crystal & symmetry & case & method & remark & result & expt. \\
\hline
Ti$_4$WC$_5$ & R$\bar{3}$m & - & r2SCAN & - & elastic shear modulus 213 GPa; Young's modulus E 513 GPa & - \\
HfTiZnN (001) surface & Cmcm & - & r2SCAN & - & workfunction 3.76 eV & - \\
ZrMoN$_2$ & Pnma & - & r2SCAN & - & V/N 11.0 A^3/atom & - \\
AlGe$_2$Bi & Cc & - & r²SCAN+rVV10 & - & minimum Grüneisen parameter of zone-center modes above 50 cm⁻¹ -2.00; Grüneisen parameter γ of the highest Γ-point mode 1.40; Raman pressure coefficient ∂ω/∂p (highest-frequency Raman line) 9.20 cm⁻¹ per GPa; pressure derivative of the highest zone-centre vibrational frequency 9.20 cm⁻¹ per GPa; frequency of the highest optical mode at q = 0 neglecting LO–TO splitting 368 cm-1; bulk modulus under hydrostatic pressure 56 GPa & - \\
CuCr2O4 & I41/amd & start: r²SCAN+U & spin-polarised G₀W₀@r²SCAN+U (with r²SCAN+U's spin-orbit coupling added) & - & energy of the lowest empty d state above the CBM (G0W0 on r2SCAN+U, with SOC) 0.00 eV & - \\
ZrNbSi & Pnma & - & r²SCAN with the coupling to phonons & - & Sommerfeld coefficient γ (r2SCAN, SOC-corrected where applicable) 5.43 mJ/(mol K²) & - \\
LaTi$_2$O$_5$ & Pmmn & - & r2SCAN & - & elastic shear modulus 43 GPa; Young's modulus E 109 GPa & - \\
RbGe3As3 & Pnma & - & HSE06 & - & heat of formation -0.23 eV atom⁻¹ & - \\
KLaSe2 & R-3m & - & DD-r²SCANH with spin-orbit coupling & - & minimum direct energy gap less the fundamental gap with the dielectric-dependent hybrid DD-r²SCANH 0.44 eV & - \\
TmPdAl & Pnma & - & r2SCAN & - & V/N 19.1 A^3/atom & - \\
RbLa$_2$Ti$_2$NbO$_{10}$ & P4mm & - & an optimally tuned hybrid (PBE-based, with a spin-orbit correction) & - & calculated difference between the minimum direct gap and the fundamental gap with the optimally tuned hybrid functional 0.04 eV & - \\
TcFe$_6$Si & Cmmm & - & r2SCAN & - & heat of formation -0.01 eV atom⁻¹ & - \\
MgAg$_2$Sn (311) surface & Fm$\bar{3}$m & - & r2SCAN & perhaps lowered by a distortion & surface energy γ 0.48 J/m2 & - \\
Sr2ThO4 & Pbam & (111) surface & r2SCAN & - & surface energy γ 0.96 J/m2 & - \\
RbSeO2F & P21/m & - & r²SCAN+rVV10 & - & total magnetic moment per atom 0.00 Bohr magnetons per atom & - \\
CaMg$_2$N$_2$ (calcium magnesium nitride) & P$\bar{3}$m1 & - & DD-r²SCANH & - & calculated E$_{gap}$ 4.01 eV & band gap = 3.2 eV (trigonal P-3m1, powder, 300 K, diffuse reflectance) \\
BaPdGa$_6$ & P4/mmm & - & r2SCAN & - & volumetric mass density 6.80 g/cc; E$_{hull}$ (compound itself excluded from the hull) -6 meV atom⁻¹; energy of cohesion 3.40 eV atom⁻¹; N(E$_F$) 0.29 per eV per atom & - \\
BaAu$_2$SiSe$_4$ & I222 & - & r²SCAN+rVV10, harmonic & - & r2SCAN minimum phonon frequency ω$_{min}$ over cell-doubling modes (< 0 if imaginary) 12 cm-1; max. phonon frequency at q = 0 (r2SCAN, without NAC) 414 cm-1; min. optical phonon freq. at Γ (DFT-r2SCAN, neg. if imag.) 28 cm-1; mean vibrational frequency from the r²SCAN functional 146 cm-1; r2SCAN zero-point vibrational energy 27.1 meV atom⁻¹; top-to-bottom frequency ratio of the lowest-lying gap in the r2SCAN+vdW phonon spectrum (set to 1 in the absence of a gap) 1.086 & - \\
RhIr$_2$Te$_6$ & C2/m & - & optB86b-vdW & - & volumetric mass density 9.56 g/cc; E$_{hull}$ (compound itself excluded from the hull) -1 meV atom⁻¹; N(E$_F$) 0.21 per eV per atom & - \\
LiLa3Ti2O9 & P21/c & - & r²SCANh & - & heat of formation -3.56 eV atom⁻¹ & - \\
rh-diindium trioxide & - & - & PBE0 & - & calculated smallest direct band-gap energy E$_g$,dir 3.47 eV; volumetric mass density 7.28 g/cc; E$_{hull}$ (compound itself excluded from the hull) 26 meV atom⁻¹ & density = 7.31 g/cm³ (rhombohedral, calculated from the unit cell); In2O3 (Ia-3): optical gap = 3.7 eV (roughly, the onset of strong absorption, above a weak onset, at an unstated temperature) \\
shandite-type Rh$_3$In$_2$S$_2$ & - & - & r2SCAN & - & heat of formation -0.62 eV atom⁻¹ & - \\
InGeS & R-3m & - & r²SCAN+rVV10 & - & heat of formation -0.46 eV atom⁻¹ & - \\
V$_2$(SO$_4$)$_3$ (divanadium trisulfate) & P2$_1$/c & - & r²SCAN+U & - & MFP above which phonons contribute half of κ$_L$ at room temperature from the Boltzmann transport equation with r²SCAN+U 27.7 nm; four-phonon scattering fraction for heat-carrying modes at room temperature from the Boltzmann transport equation with r2SCAN+U 30.0 % & - \\
NbIBr2Cl & Immm & (121) surface & r²SCAN+rVV10 & may be polar & surface energy γ 0.30 J/m2 & - \\
In6TeO12 & R-3 & - & r2SCAN & - & volumetric mass density 7.16 g/cc; E$_{hull}$ (compound itself excluded from the hull) 4 meV atom⁻¹; energy of cohesion 4.39 eV atom⁻¹ & - \\
scheelite-type barium molybdate(VI) & - & - & HSE06 & - & calculated E$_{gap}$ 5.58 eV & optical gap = 4.3 eV (scheelite, powder, solid-state synthesis at 900 C, crystallite size 154 nm, UV-Vis absorption) \\
CsKAg$_2$Te$_2$ & P$\bar{3}$m1 & - & r²SCAN+rVV10 & - & elastic shear modulus 17 GPa; Young's modulus E 41 GPa & - \\
wurtz-stannite Ag$_2$CdSnS$_4$ & - & - & derived from AMSET without the carriers' screening of phonons (r²SCAN's bands fitted to HSE06's, with spin-orbit coupling), and from the phonons' Boltzmann equation (r²SCAN) & - & maximum n-type thermoelectric figure of merit at 600 K (κ$_L$ scaled from 300 K) 0.453 & - \\
Bi$_2$Al$_4$O$_9$ & Pbam & - & HSE06 & - & static k value 12.4 & - \\
α-magnesium orthogermanate & - & temperature: 300 & HSE06 & - & c-axis lattice thermal conductivity at room temperature from the Boltzmann transport equation with HSE06 8.54 W/(m K) & - \\
HfSnO$_4$ & P2/c & - & HSE06+D3 & - & calculated E$_{gap}$ 5.44 eV & - \\